According to r2SCAN, YAg2Zn2As3O12 in #142 has a volume per atom of 12 Å³/atom.
According to r2SCAN+rVV10, BiGa3InNa3KSb15 in #6 has a volume per atom of 31 Å³/atom.
According to r2SCAN, CaAl2O4 in P21/m has a volume per atom of 10 Å³/atom. Measurements on CaAl2O4 (P21/c) find a volume of 12.73 Å³/atom (diffraction).
According to PBEsol, Mg13GeO12 in #166 has a volume per atom of 10 Å³/atom.
According to HSE06, VCaKO4 in #33 has a volume per atom of 19 Å³/atom.
At the r2SCAN+rVV10 level, K3Bi2InS6 in R-3m shows a volume per atom of 26 Å³/atom.
At the r2SCAN+U level, Cr3Ni2RbCsO12 in #198 shows a volume per atom of 15 Å³/atom.
At the r2SCAN level, L12 LaSn3 in Pm-3m shows a volume per atom of 28 Å³/atom. When it is measured, the volume is 27.34 Å³/atom (diffraction).
According to r2SCAN, TiHfSc4N6 in #5 has a volume per atom of 11 Å³/atom.
At the r2SCAN level, CuNi3Co3Si14 in #146 shows a volume per atom of 13 Å³/atom.
According to r2SCAN, PtIr2Ti12Si in #202 has a volume per atom of 16 Å³/atom.
According to r2SCAN, Si3B3O9N in #155 has a volume per atom of 21 Å³/atom.